Computed values

At the DFT-r2SCAN level, PtPdSi2 (Pmn2_1) (under uniaxial strain of -1.5% in the [010] direction) shows a lattice parameter a of 3.572 Å, a lattice constant b of 5.499 Å, a unit cell dimension c of 6.049 Å, a volumetric mass density of 9.996 g/cm3, an average nearest-neighbor distance ⟨dNN⟩ of 2.418 Å and a shortest center-to-vertex distance in the Si coordination polyhedron of 2.407 Å.
According to DFT-HSE06, NaScO2 (I4_1/amd) (at 6 gigapascals) has a theoretical minimum direct energy gap of 5.330 eV.
At the DFT-PBEsol level, ordered Hf0.5Ti0.5Sn0.5Si0.5O4 (Pmmm) shows a hole conductivity effective mass (directional harmonic mean) of 2.173 mₑ.
At the DFT-PBEsol level, SrPbTi2O6 (P4/mmm) ((001) plane strained biaxially by +1%) shows an effective mass of electrons of 0.59 mₑ.
According to DFT-r2SCAN, a 2D slab of ordered Mo0.25W0.75Se1.5Te0.5 (+1% in-plane uniaxial strain perpendicular to the shortest lattice vector) (remark: doubtful) has an electron affinity (EA) of 3.44 eV.
According to DFT-PBEsol, η-AuSn4 (Ccce) has a lattice parameter a of 6.490 Å, a lattice constant b of 11.77 Å, a unit cell dimension c of 6.523 Å, a volumetric mass density of 8.959 g/cm3 and an average nearest-neighbor distance ⟨dNN⟩ of 2.861 Å. Experiment gives AuSn4 (Ccce) a = 6.516 Å (298 K, Bond X-ray diffractometry, on the paper's own axes). Experiment gives AuSn4 (η, PtSn4 type, Aea2) a density of 9.2 g/cm³.
According to DFT-PBEsol, TaSi5C4Ge2 (P3m1) has a theoretical band-gap energy of 0.00 eV.
According to PET-OMat-S (machine-learned potential), Pd8PI (P-4) has a formation energy of -0.18 eV atom⁻¹.
At the DFT-r2SCAN level, ordered InP0.75Sb0.25 (Amm2) shows a ΘD (elastic) of 267.9 K.
At the DFT-r2SCAN level, Ta3NbC4 (Pm-3m) shows a D(EF) of 0.333 states/eV per atom.
At the DFT-PBE level, ordered InP0.5As0.5 (P-4m2) (under uniaxial strain of +2% in the [001] direction) shows an energy difference ΔE with respect to the unstrained lattice of 1.760 meV per atom and a σ (uniaxial, tension positive) of 1.034 GPa.
At the DFT-PBE level, a 2D slab of CrPSe4 shows a total magnetic moment per atom of 0.50 Bohr magnetons per atom.
According to DFT-PBEsol, NaVSe2 (R-3m) has a volumetric mass density of 4.754 g/cm3, an average nearest-neighbor distance ⟨dNN⟩ of 2.649 Å, a lattice parameter a of 3.708 Å, a unit cell dimension c of 20.41 Å and an average V-site bond length (6 nearest neighbors) of 2.553 Å. Experiment gives it a density of 4.63 g/cm³ (type II, NaCrS2 type, 300 K, X-ray density, X-ray diffraction) and a = 3.735 Å.
At the PBE+D3(BJ) level, GaAlAs2 (P3m1) (-2.4% biaxial strain in the (0001) plane) shows an energy difference ΔE with respect to the unstrained lattice of 14.34 meV per atom and an average of the two in-plane principal stresses (tension taken as positive) of -4.272 GPa.
According to DFT-PBEsol, tetragonal lead titanate (P4mm) has a lattice parameter a of 3.876 Å, a volumetric mass density of 7.999 g/cm3, an average nearest-neighbor distance ⟨dNN⟩ of 1.999 Å and a distance from oxygen to the furthest atom in its first coordination sphere of 1.968 Å. Measurements on it find a = 3.902, c = 4.156 Å (tetragonal perovskite, single crystal, 298 K, neutron diffraction) and a density of 7.9 g/cm³ (single crystal).
At the DFT-PBEsol level, Hg6SSe5 (P3m1) shows a compression modulus of 52 GPa.
According to HSE06@PBE, 3R-tungsten disulfide (under uniaxial strain of -0.8% in the [11-20] direction) has a theoretical minimum direct energy gap of 2.501 eV. Experiment gives unstrained WS2 (3R, R3m) a smallest direct gap of 2.06 eV (77 K, A exciton transition energy, exciton binding not added).
At the DFT-PBEsol level, cubic calcium fluoride (at 2.5 gigapascals) shows a cell volume per atom of 12.9 Å³ per atom. As measured, CaF2 (Fm-3m) at ambient pressure has a volume of 13.50 Å³/atom (100 K, diffraction).
According to PET-MAD-S 1.6 (machine-learned potential), příbramite (CuSbSe2) (Pnma) (+2.4% biaxial strain in the (010) plane) has a cell volume per atom of 25.0 Å³ per atom.
At the GW (G0W0@PBE) level, ordered In0.25Ga0.25Al0.5Sb (Pmm2) shows a theoretical band-gap energy of 0.95 eV.
At the DFT-PBEsol level, Hg2SnS3 (P-3m1) (at the lattice parameters of Cd2SnS3) shows a DOS within ~0.2 eV of EF of 0.207 states/eV per atom.
At the vdW-DF2 level, NbPtSe2Te2 (P2/m) shows a DOS within ~0.2 eV of EF of 0.744 states/eV per atom.
According to DFT-PBEsol, GaAlNP (Pmc2_1) (remark: without LO-TO splitting) has a maximum zone-center phonon frequency (no LO-TO splitting) of 695 cm^-1.
At the DFT-PBE level, KGaF4 (potassium tetrafluorogallate) (I-4m2) shows a volumetric mass density of 2.950 g/cm3, an average nearest-neighbor distance ⟨dNN⟩ of 1.977 Å, a lattice parameter a of 7.505 Å, a unit cell dimension c of 3.694 Å and an average K-site bond length (8 nearest neighbors) of 2.855 Å.
According to DFT-PBEsol, KTiS2 (R-3m) has a DOS within ~0.2 eV of EF of 0.676 states/eV per atom, a mean carrier speed at the Fermi energy of 2.908 10⁵ m/s and a largest atomic spin magnetic moment of 0.000 Bohr magnetons.
At the DFT-PBEsol level, In2AlAs3 (P3m1) shows a Voigt–Reuss–Hill shear modulus of 30.16 GPa, a VRH-averaged elastic modulus E of 77.64 GPa, a single-crystal elastic constant C11 of 106.8 GPa, a single-crystal elastic constant C12 of 40.82 GPa and a single-crystal elastic constant C13 of 34.17 GPa.
According to vdW-DF-C09, YSc4AlN6 (P4mm) ((001) plane strained biaxially by +2%) (remark: doubtful: the average over energy may be far from the value at the Fermi level itself, and can even change the other way) has a DOS within ~0.4 eV of EF of 0.032 states/eV per atom.
According to DFT-PBEsol, CdCoO2 (R-3m) ((0001) plane strained biaxially by +2.4%) has a total magnetic moment per atom of 0.76 Bohr magnetons per atom.
At the SevenNet-l3i5 (machine-learned potential) level, MgCuZn2O4 (P3m1) shows a formation energy of -1.45 eV atom⁻¹.
At the PET-OMat-S (machine-learned potential) level, Pb3Cd2S3Se2 (R3m) shows a cell volume per atom of 25.6 Å³ per atom.
At the TPSS level, a 2D slab of BiSb3Se2Te4 (+1% uniaxial strain along the shortest lattice vector) shows an IP of 5.12 eV.
According to AM05, Sr3Nb2SnO9 (P4/mmm) has a DOS within ~0.4 eV of EF of 0.179 states/eV per atom.